Calculated properties

formula & symmetry & case & lab value & functional & remark & result \\
\hline
In5Ga3Se8 & P3m1 & +3.6% shear strain between [0001] and [1-100] & - & PET-OMAD-S+D3(BJ) (machine-learned potential) & - & energy relative to the unstrained cell 1.380 meV/atom; shear stress 0.462 GPa \\
Si2CGe & Pmm2 & - & - & GGA-PBEsol & - & density of states within about 0.2 eV of the Fermi level 0.127 states/eV per atom \\
W4Mo2Ir3Ag3 & Pm & - & - & PET-OMAD-S (machine-learned potential) & without LO-TO splitting & highest zone-center phonon frequency 237 cm⁻¹ \\
TaAs & I41md & - & - & PET-OMAD-S (machine-learned potential) & - & shear modulus (Hill average) 90.30 GPa; Young's modulus (Hill average) 231.8 GPa; elastic constant C11 286.4 GPa; elastic constant C12 157.2 GPa; elastic constant C13 127.3 GPa; elastic constant C33 230.8 GPa \\
CaMnSi & P4/nmm & - & ordered moment 2.84 μB (powder, for Mn, neutron diffraction) & GGA-PBE & - & density of states within about 0.2 eV of the Fermi level 0.737 states/eV per atom; spin polarisation near the Fermi level -5.17 %; largest spin moment on one atom 1.993 μB \\
Ag4Cu3Al & Pmm2 & biaxially strained by +3% in the (100) plane, cell otherwise fixed & - & CHGNet 0.3.0 (machine-learned potential) & - & energy relative to the unstrained cell 17.67 meV/atom; mean in-plane stress, positive in tension 5.396 GPa \\
NaLiP2F12 & R-3m & - & - & SevenNet-0 (machine-learned potential) & - & volume 13.8 Å³ per atom \\
InBNAs & R3m & - & - & PET-OMat-S (machine-learned potential) & - & lowest optical phonon at the zone centre (negative if imaginary) 96.79 cm⁻¹ \\
RuMoCN & P-6m2 & 6 GPa & - & GGA-PBEsol & - & volume 9.7 Å³ per atom \\
ordered Mg0.5Hg0.5I2 & P-4m2 & biaxially strained by +1.5% in the (001) plane, cell otherwise fixed & - & HSE06@PBE & - & theoretical smallest direct gap 2.668 eV \\
PbSi5C6 & P3m1 & - & - & GFN1-xTB (tight binding) & without LO-TO splitting & highest zone-center phonon frequency 882 cm⁻¹ \\
RuNiAl2 & P4/mmm & -1.5% strain along the [100] axis, no transverse cell relaxation & - & PET-OMat-S (machine-learned potential) & - & energy relative to the unstrained cell 2.515 meV/atom; uniaxial stress, positive in tension -4.197 GPa \\
ScGe2GaTe5 & P3m1 & - & - & DFT-LDA & - & density of states within about 0.2 eV of the Fermi level 0.413 states/eV per atom \\
ScInO3 & R32 & - & - & RPBE & - & theoretical smallest direct gap 2.795 eV \\
Rb4PF & P-6m2 & - & - & GGA-PBEsol & - & formation energy -0.81 eV per atom \\
WTaTe4 & P-3m1 & - & - & DFT-LDA & - & formation energy -0.13 eV per atom \\
HfRu5N6 & P-6m2 & - & - & MACE-MPA-0 (machine-learned potential) & doubtful: it relaxed to a cell whose proportions differ from the given one's by over 8% & volume 12.8 Å³ per atom \\
SrMg4Ti & P-6m2 & - & - & r2SCAN meta-GGA & - & theoretical band gap 0.00 eV \\
HfWGa6 & C2/m & - & - & SevenNet-l3i5 (machine-learned potential) & - & formation energy -0.15 eV per atom \\
WVN2 & Pmma & - & - & GGA-PBE & - & density of states within about 0.2 eV of the Fermi level 0.502 states/eV per atom \\
SbAsV2O8 & P1 & - & - & WC & - & theoretical smallest direct gap 1.329 eV \\
Zr2V & P-6m2 & - & - & SevenNet-0 (machine-learned potential) & - & shear modulus (Hill average) 20.09 GPa; Young's modulus (Hill average) 56.45 GPa; elastic constant C11 124.0 GPa; elastic constant C12 89.20 GPa; elastic constant C13 77.13 GPa; elastic constant C33 156.1 GPa \\
AlIn3Sb4 & Cm & - & - & r2SCAN meta-GGA & - & density 5.288 g/cm³; mean distance to the nearest neighbour 2.758 Å; lattice constant a 16.94 Å; lattice constant b 4.557 Å; lattice constant c 7.883 Å; β of the conventional cell 117.6 ° \\
Mn3GaN & Pm-3m & +1.5% biaxial strain parallel to (001) & - & GGA-PBEsol & - & net magnetic moment 0.61 μB per atom \\